Crystal & Space group & Method & Result & experiment \\
\hline
TaO(AsO$_4$) & Cmc2$_1$ & HSE06 & calculated E$_g$ (direct) 4.96 eV; crystallographic density D$_x$ 5.04 g/cc; energy relative to competing phases -83 meV per atom & - \\
Mg$_3$HfTa$_6$O$_{20}$ & Cmm2 & HSE06 & calculated E$_g$ (direct) 4.60 eV; crystallographic density D$_x$ 7.97 g/cc; energy relative to competing phases 12 meV per atom & - \\
WMoSe$_2$S$_2$ & Pmma & HSE06 & calculated E$_g$ (direct) 1.72 eV; calculated energy gap including spin-orbit interaction 1.29 eV & WMoSe2S2 (alloy, P63/mmc): optical gap = 1.74 eV (nanostructure, UV-Vis absorbance) \\
Co$_9$Ti$_3$Si$_{16}$B$_2$O$_{50}$ & Cm & r²SCAN+U+rVV10 & calculated E$_g$ (direct) 2.17 eV & - \\
NaMgSF & Pnma & HSE06 & calculated E$_g$ (direct) 4.22 eV & - \\
Li2PoO4 & P4122 & HSE06 & calculated E$_g$ (direct) 2.59 eV & - \\
Cd2Nb2O7 & Fd-3m & HSE06 & calculated E$_g$ (direct) 4.01 eV & - \\
ZnWO$_4$ & F$\bar{4}$3m & HSE06 & calculated E$_g$ (direct) 6.67 eV; calculated energy gap including spin-orbit interaction 6.66 eV; crystallographic density D$_x$ 3.35 g/cc; energy relative to competing phases -31 meV per atom & ZnWO4 (P2/c): density = 7.87 g/cm³ \\
YAM (Y$_4$Al$_2$O$_9$) & - & HSE06 & calculated E$_g$ (direct) 6.08 eV & - \\
BaWO$_4$ & P2$_1$/c & HSE06 & calculated E$_g$ (direct) 5.31 eV; calculated energy gap including spin-orbit interaction 5.29 eV; crystallographic density D$_x$ 7.00 g/cc; energy relative to competing phases 53 meV per atom & BaWO4 (tetragonal, I41/a): density = 6.35 g/cm³ \\
RbAg$_2$I$_3$ & Pnma & HSE06 & calculated E$_g$ (direct) 3.25 eV & - \\
pyrochlore Gd$_2$Pd$_2$O$_7$ & - & r²SCAN & calculated E$_g$ (direct) 1.57 eV & - \\
Na2Ba3HgPo2Te2 & R-3m & HSE06 & calculated E$_g$ (direct) 1.99 eV & - \\
La$_6$SnTe$_7$ & P$\bar{1}$ & HSE06 & calculated E$_g$ (direct) 0.83 eV & - \\
CaLaTaO$_4$F$_2$ & P$\bar{1}$ & HSEsol & calculated E$_g$ (direct) 6.15 eV; crystallographic density D$_x$ 6.31 g/cc; energy relative to competing phases 39 meV per atom & - \\
NaBeN & P4/nmm & HSE06 & calculated E$_g$ (direct) 3.01 eV & - \\